First-principles data

Formula; Space group; Case; lab value; Theory; Remark; Result
TiHf2TaO8; C222; -; -; r²SCAN+D3(BJ); "not the ground state; doubtful: it includes the strain energy of another functional's geometry"; formation energy -3.45 eV/atom
SiO2; Fd-3m; -; volume 15.04 Å³/atom (diffraction); AM05; -; volume 17.2 Å³/atom
Ba3La3LuO9; R3; -; -; WC; -; electron effective mass 0.50 m_e
NpRh2Ge2; I4/mmm; +1.5% uniaxial strain along [001]; -; BEEF-vdW; doubtful: the cell isn't fully relaxed; "density of states within about 0.2 eV of the Fermi level 1.134 states/eV per atom; spin polarisation near the Fermi level 58.91 %; largest spin moment on one atom 4.005 μB; energy relative to the unstrained cell -13.73 meV/atom; uniaxial stress, positive in tension 2.347 GPa"
CsAu2P; I41/amd; -; -; MACE-MPA-0 (machine-learned potential); without LO-TO splitting; highest zone-center phonon 384 cm-1
Li2TaO3; Immm; -; -; MACE-MPA-0 (machine-learned potential); -; formation energy -2.49 eV/atom
In5Ga3Te4Se4; P3m1; -1% biaxial strain parallel to (0001); -; HSE06+D3; -; volume 30.7 Å³/atom
Sc5Bi4S; I4/mmm; -; -; GGA-PBEsol; -; formation energy -0.92 eV/atom
TiVSn2S8; P-3m1; -2.4% biaxial strain in the (0001) plane; -; PBEsol+SOC; -; "largest spin moment on one atom 1.105 μB; largest orbital moment on one atom, in size 0.011 μB"
Mn2Au10AlIn; I4/mmm; moments aligned ferromagnetically; -; GGA-PBEsol; -; "lattice constant a 5.763 Å; lattice constant c 15.25 Å; density 14.56 g/cm³; mean distance to the nearest neighbour 2.741 Å"
Mn2FePtPd2; P4mm; +3% strain applied along the [110] axis; -; LDA (VWN); not the ground state; "density of states within about 0.2 eV of the Fermi level 0.727 states/eV per atom; spin polarisation near the Fermi level -60.87 %; largest spin moment on one atom 3.901 μB"
BClBrI; P21/m; +1% biaxial strain in the (010) plane; -; PBE0; -; calculated band gap 5.25 eV
Ni3Ga4O6F6; I-43m; -; -; PBE+U; -; lattice constant a 8.184 Å
Mn4Co8Sn3Si; R-3m; in the Mn4Co8Ge3Si lattice; -; r²SCAN; -; magnetic moment 1.25 μB/atom
C14H14N4O6; P-1; -; -; HSE06+D3(BJ); -; calculated band gap 3.52 eV
Co3GeO4; I-42m; -; -; SevenNet-0 (machine-learned potential); without LO-TO splitting; highest zone-center phonon 525 cm-1
Ti2MnCdC; P4/mmm; -; -; LDA; doubtful: it includes the strain energy of another functional's geometry; formation energy -0.32 eV/atom
cubic BaZrO3; Pm-3m; -1% biaxial strain parallel to (110); -; GGA-PBEsol; -; "hole mass (harmonic mean over directions) 1.272 m_e; energy relative to the unstrained cell 2.990 meV/atom; mean in-plane stress, positive in tension -3.333 GPa"
Ca2Ti2SnO8; C2/m; +3% strain along the [001] axis, no transverse cell relaxation; -; r²SCAN; doubtful; electron effective mass 2.22 m_e
RbLiWO4; P63; in the RbLiCrO4 lattice; -; HSE06; -; "calculated smallest direct gap 6.496 eV; shear modulus (Hill average) 6.00 GPa; Young's modulus (Hill average) 17.21 GPa; elastic constant C11 51.62 GPa; elastic constant C12 39.41 GPa; elastic constant C13 34.18 GPa"
TiMn2Ga; P4/mmm; -; -; GGA-PBEsol; doubtful; volume 12.6 Å³/atom
Mg3AlB8; P6/mmm; -; -; PET-MAD-S 1.6 (machine-learned potential); without LO-TO splitting; highest zone-center phonon 790 cm-1
SrAuAs; P-6m2; biaxially strained by +2.4% in the (0001) plane, cell otherwise fixed; -; GGA-PBEsol; -; "density of states within about 0.2 eV of the Fermi level 0.214 states/eV per atom; mean Fermi velocity 3.709 10⁵ m/s; energy relative to the unstrained cell 16.78 meV/atom; mean in-plane stress, positive in tension 4.383 GPa"
CaAgTe2; P4/mmm; -; -; GGA-PBEsol; -; "density of states within about 0.2 eV of the Fermi level 0.486 states/eV per atom; mean Fermi velocity 5.260 10⁵ m/s"